With r2SCAN+rVV10, we obtain for monoclinic LiP2Se6V (C2, No. 5) an E_f of -0.59 eV atom⁻¹.
Calculations on InGeTe (R-3m) with r2SCAN+rVV10 yield an E_f of -0.25 eV atom⁻¹.
With r2SCAN meta-GGA, we obtain for orthorhombic Cd3MnTe4 (Pmm2, No. 25) an E_f of -0.57 eV atom⁻¹.
With r2SCAN meta-GGA, we obtain for orthorhombic Ga2GeO5 (Pnnm, No. 58) an E_f of -1.97 eV atom⁻¹.
With r2SCAN meta-GGA, we obtain for monoclinic Cu2S3SeSiZn (Cm, No. 8) an E_f of -0.62 eV atom⁻¹.
With HSE06 hybrid DFT, we obtain for hexagonal Na2Se2 (disodium diselenide) (P6_3/mmc, No. 194) an E_f of -0.93 eV atom⁻¹. In the lab, it shows a formation enthalpy of -193.9 kJ/mol for NaSe (reaction calorimetry in liquid ammonia).
Calculations on ScCu4Hg (F-43m) with r2SCAN meta-GGA yield an E_f of -0.23 eV atom⁻¹.
With r2SCAN+U+rVV10, we obtain for triclinic NiV2O6 (nickel(II) metavanadate) (P-1, No. 2) an E_f of -2.09 eV atom⁻¹.
Calculations on hexagonal As4Rh6Sr (P-6m2, No. 187) with r2SCAN meta-GGA yield an E_f of -0.68 eV atom⁻¹.
Calculations on K2CdZnF6 (P4/mmm) with r2SCAN meta-GGA yield an E_f of -2.75 eV atom⁻¹.
Calculations on orthorhombic Rb2SbF5 (rubidium pentafluoroantimonate(III)) (Cmcm, No. 63) with r2SCAN meta-GGA yield an E_f of -2.83 eV atom⁻¹.
Calculations on rhombohedral Al2O3 (aluminum(III) oxide) (R-3, No. 148) with r2SCAN meta-GGA yield an E_f of -3.22 eV atom⁻¹. As measured, Al2O3 (corundum, R-3c) has a formation enthalpy of -1675 kJ/mol, or -3.472 eV/atom.
Calculations on Sc3RuSi3 (Pnma) with r2SCAN meta-GGA yield an E_f of -0.92 eV atom⁻¹.
Calculations on HfIrZn (Cmcm) with r2SCAN meta-GGA yield an E_f of -0.82 eV atom⁻¹.
Calculations on FeO (Immm) with r2SCAN+U yield an E_f of -1.41 eV atom⁻¹. In experiments on FeO (Fm-3m), the formation enthalpy is -272 kJ/mol, or -1.41 eV/atom (powder, tabulated thermochemical value).
With r2SCAN meta-GGA, we obtain for hexagonal Al6FeGa2 (P-62m, No. 189) an E_f of -0.05 eV atom⁻¹.
With r2SCAN meta-GGA, we obtain for Ca2TiTaO6 (P21/m) an E_f of -3.31 eV atom⁻¹.
Calculations on O3-NaO2Ti with r2SCAN meta-GGA yield an E_f of -2.73 eV atom⁻¹.
With r2SCAN+rVV10, we obtain for rhombohedral Si5O(PO4)6 (silicon oxide phosphate) (R-3, No. 148) an E_f of -2.64 eV atom⁻¹.
Calculations on rhombohedral InF3 (indium trifluoride) (R-3c, No. 167) with r2SCAN meta-GGA yield an E_f of -2.80 eV atom⁻¹. Experimentally, it has a formation enthalpy of -1189 kJ/mol.
Calculations on monoclinic ordered Mg0.25Zn0.75O (Cm, No. 8) with HSE06 hybrid DFT yield an E_f of -1.84 eV atom⁻¹.
Calculations on La2Ni4AlSi3 (P4mm) with r2SCAN meta-GGA yield an E_f of -0.70 eV atom⁻¹.
Calculations on Y4AsS3 (R-3m) with r2SCAN meta-GGA yield an E_f of -2.16 eV atom⁻¹.
With optB86b-vdW, we obtain for monoclinic Ag2HgSe3SnTe (Cm, No. 8) an E_f of -0.14 eV atom⁻¹.